DFT results

LaCuSnS₃ (space group P2₁/m), cell parameters taken from YCuSnS₃; SG4; calculated band gap 1.03 eV
Sr₃NF₃ (space group Pm3̄m); r²SCAN; hole mass (harmonic mean over directions) 0.571 m_e
FrRb2Ag3P2 (space group R-3m); B1WC; calculated band gap 2.10 eV
RbCsSc2S4 (space group P-6m2); evGW@r²SCAN; calculated smallest direct gap 4.890 eV
Ga₂BiAs (space group P4̄m2); rMS-RPBEl; calculated band gap 0.00 eV
ordered Hg₀.₇₅Cd₀.₂₅Se₀.₅Te₀.₅ (space group Pmm2), cell parameters taken from Hg₃ZnSe₂Te₂; HSEsol; calculated smallest direct gap 0.176 eV
ordered PbSi₀.₂₅Ge₀.₇₅ (space group P3m1); optB88-vdW; volume 33.4 Å³/atom
TiSe₂Cl₂ (space group P1̄); rVV10; hole mass (harmonic mean over directions) 1.517 m_e; shear modulus (Hill average) 15.26 GPa; Young's modulus (Hill average) 38.86 GPa; Poisson's ratio (Hill average) 0.273
SrSbBiO6 (space group P312), +3% uniaxial strain along [11-20], other dimensions held; GGA-PBEsol; lowest optical phonon at the zone centre (negative if imaginary) 103.5 cm⁻¹; mean electronic relative permittivity 4.123; long-wavelength refractive index (mean over directions) 2.031
MgSiO₃ post-perovskite, sheared by +1.12% between the [010] and [100] axes; HSE; mean distance to the nearest neighbour 1.837 Å; shortest distance from O to its first shell of neighbours 1.788 Å; longest distance from O to its first shell of neighbours 1.804 Å
MoC (space group P2₁/m); r²SCAN; volume 11.2 Å³/atom
ordered Ga₀.₅Al₀.₅BSb₂ (space group Pmm2), +2% (001) biaxial strain; GGA-PBEsol; volume 23.5 Å³/atom
Ta5Mo (space group P4/mmm); r²SCAN; density 15.76 g/cm³; mean distance to the nearest neighbour 2.813 Å; lattice constant a 3.265 Å; lattice constant c 9.892 Å; mean distance from the Ta site to its first shell of neighbours 2.943 Å
PtCoO₂ (space group R3̄m), -1.2% (0001) biaxial strain; r²SCAN (remark: doubtful: the average over energy may be far from the value at the Fermi level itself, and can even change the other way); density of states within about 0.2 eV of the Fermi level 0.123 states/eV per atom
Ni₃Sn (space group P6₃/mmc), -1.2% axial strain in the [11̄00] direction; r²SCAN; volume 12.5 Å³/atom; vs experiment: unstrained Ni3Sn (P63/mmc): volume = 12.89 Å³/atom (diffraction)
Rb2SeBr4 (space group I4/mmm), +2% biaxial strain in the (110) plane; r²SCAN; energy relative to the unstrained cell 1.707 meV/atom; mean in-plane stress, positive in tension 0.341 GPa
Hf₅Ni₃ (space group P4/mmm); HSE; energy of formation -0.28 eV/atom
CaPbO₂S (space group P4mm); WC; density of states within about 0.2 eV of the Fermi level 0.199 states/eV per atom
AlCl₃ (space group R3̄), pressure: 1.5 GPa; HSE06+D3; change in volume -7.582 %
Zn2HfO4 (space group C2/m), +1% biaxial strain in the (010) plane; GGA-PBEsol; lowest optical phonon at the zone centre (negative if imaginary) 82.25 cm⁻¹
Na₂GeCl₄ (space group Cmmm); revTPSS (remark: doubtful); hole mass (harmonic mean over directions) 2.139 m_e
Ru2Al3 (space group P-3m1); RPA@r²SCAN; energy of formation -0.42 eV/atom
ZrTiGe (space group P6̄2m); GGA-PBEsol; elastic constant C33 195.1 GPa; elastic constant C44 102.7 GPa; Poisson's ratio (Hill average) 0.252; longitudinal speed of sound in a polycrystal 6.176 km/s; transverse speed of sound in a polycrystal 3.554 km/s; elastic Debye temperature 451.4 K
Cd₅Cu (space group Pmmm); GGA-PBEsol; density of states within about 0.2 eV of the Fermi level 0.284 states/eV per atom; Drude plasma energy (mean over directions) 9.241 eV; resistivity times mean free path, ρλ (mean over directions) 8.561 10⁻¹⁶ Ω m²